| Crystal | Symmetry | Method | Remark | Result | experiment |
|---|---|---|---|---|---|
| Mn7Sn | Amm2 | r2SCAN | - | largest atomic magnetic moment 3.95 Bohr magnetons; saturation magnetisation μ_0M_s 0.39 T; magnitude of the spin polarisation P at the Fermi energy 1 %; energetic preference for ferromagnetism over the lowest-lying alternative ordering -119 meV per magnetic atom | - |
| iron(II) oxide | C2/c, #15 | r²SCAN+U | - | largest atomic magnetic moment 3.35 Bohr magnetons; saturation magnetisation μ_0M_s 0.00 T; energetic preference for ferromagnetism over the lowest-lying alternative ordering -59.9 meV per magnetic atom | FeO (Fm-3m): ordered moment = 4.03 μB (for Fe, for the composition Fe₀.₉₉O, at 8 K, by neutron diffraction, on a powder) |
| Ba<sub>3</sub>Sr<sub>4</sub>Gd<sub>3</sub>Lu<sub>3</sub>NiTe<sub>12</sub> | R3, #146 | r2SCAN | the magnetic order is undecided | largest atomic magnetic moment 7.07 Bohr magnetons; saturation magnetisation μ_0M_s 0.09 T; energetic preference for ferromagnetism over the lowest-lying alternative ordering -16.2 meV per magnetic atom | - |
| LiMnTe2 | Pnnm | r2SCAN | - | largest atomic magnetic moment 4.11 Bohr magnetons; saturation magnetisation μ_0M_s 0.48 T; magnitude of the spin polarisation P at the Fermi energy 94 %; energetic preference for ferromagnetism over the lowest-lying alternative ordering 70 meV per magnetic atom | - |
| Ba<sub>2</sub>NiAs<sub>2</sub> | C2/m, #12 | r2SCAN | - | largest atomic magnetic moment 0.88 Bohr magnetons; saturation magnetisation μ_0M_s 0.00 T; magnitude of the spin polarisation P at the Fermi energy 0.00 %; energetic preference for ferromagnetism over the lowest-lying alternative ordering -32 meV per magnetic atom | - |
| Nb<sub>2</sub>Mn<sub>3</sub>Al | P6<sub>3</sub>/mmc, #194 | r²SCAN+rVV10 | - | largest atomic magnetic moment 2.75 Bohr magnetons; saturation magnetisation μ_0M_s 0.00 T; magnitude of the spin polarisation P at the Fermi energy 0.00 %; energetic preference for ferromagnetism over the lowest-lying alternative ordering -178 meV per magnetic atom | - |
| LuFeC<sub>2</sub> | Amm2, #38 | PBEsol | - | largest atomic magnetic moment 0.80 Bohr magnetons; saturation magnetisation μ_0M_s 0.24 T; magnitude of the spin polarisation P at the Fermi energy 25 %; energetic preference for ferromagnetism over the lowest-lying alternative ordering 16 meV per magnetic atom | - |
| ZrTi<sub>2</sub>Nb | P6/mmm, #191 | r2SCAN | - | largest atomic magnetic moment 0.72 Bohr magnetons; saturation magnetisation μ_0M_s 0.00 T; magnitude of the spin polarisation P at the Fermi energy 0.00 % | - |
| In3Ti2N5 | I4/mmm | r2SCAN | - | largest atomic magnetic moment 0.45 Bohr magnetons; saturation magnetisation μ_0M_s 0.00 T; magnitude of the spin polarisation P at the Fermi energy 0.00 %; energetic preference for ferromagnetism over the lowest-lying alternative ordering -11 meV per magnetic atom | - |
| Ti15MnC10 | R3m | r2SCAN | - | largest atomic magnetic moment 2.91 Bohr magnetons; saturation magnetisation μ_0M_s 0.00 T; magnitude of the spin polarisation P at the Fermi energy 0.00 %; energetic preference for ferromagnetism over the lowest-lying alternative ordering -7 meV per magnetic atom | - |
| Mn<sub>2</sub>InTiTe<sub>5</sub> | P4/mmm, #123 | r²SCAN+rVV10 | - | largest atomic magnetic moment 4.16 Bohr magnetons; saturation magnetisation μ_0M_s 0.00 T; magnitude of the spin polarisation P at the Fermi energy 0.00 %; energetic preference for ferromagnetism over the lowest-lying alternative ordering -41 meV per magnetic atom | - |
| SrLaCuRuO<sub>6</sub> | Pc, #7 | r²SCAN+U | - | largest atomic magnetic moment 1.54 Bohr magnetons; saturation magnetisation μ_0M_s 0.00 T; energetic preference for ferromagnetism over the lowest-lying alternative ordering -18 meV per magnetic atom | - |